Computed values

Ni3TeO6-type Mn2ScSbO6 by r2SCAN+rVV10 → computed band gap 1.93 eV
monoclinic Rb2KInF6 by DFT-HSE06 → computed band gap 7.66 eV
vacancy-ordered double perovskite rubidium hexabromostannate(IV) by DFT-HSE06 → computed band gap 2.22 eV
BeGa2O4 [Fd-3m, No. 227] by DFT-HSE06 → computed band gap 5.92 eV
Cs3Hg13 [Fm-3m] by DFT-r2SCAN → computed band gap 0.00 eV
Sr2Be3O5 [P321] by DFT-HSE06 → computed band gap 4.83 eV
GeHCl3 [Pnma, No. 62] by DFT-HSE06 → computed band gap 6.27 eV
KNaAl2S4 [C2, No. 5] by HSEsol → computed band gap 4.33 eV
Ba2Fe2O5 (dibarium ferrite) [R-3m, No. 166] by r2SCAN+U → computed band gap 3.30 eV
SrBr2 (strontium dibromide) [I41/amd, No. 141] by DFT-HSE06 → computed band gap 5.81 eV
Hf2Ta2O9 [P-1, No. 2] by DFT-HSE06 → computed band gap 4.75 eV
Lu2O3 (lutetium(III) oxide) [Pnma, No. 62], spin-unpolarized by DFT-HSE06 → computed band gap 5.68 eV [measured: Lu2O3 (Ia-3): band gap 5.5 eV (optical edge)]
NaErO2 [R-3m, No. 166] by DFT-HSE06 (remark: 4f levels left out) → computed band gap 6.05 eV
Pd3Zn [I4/mmm, No. 139] by DFT-r2SCAN → computed band gap 0.00 eV
TlCl3 (thallium trichloride) [C2/m, No. 12] by DD-RSH-CAM with spin-orbit coupling → computed band gap 4.66 eV
CsCuI3 [I4/mmm] by DFT-HSE06 → computed band gap 0.68 eV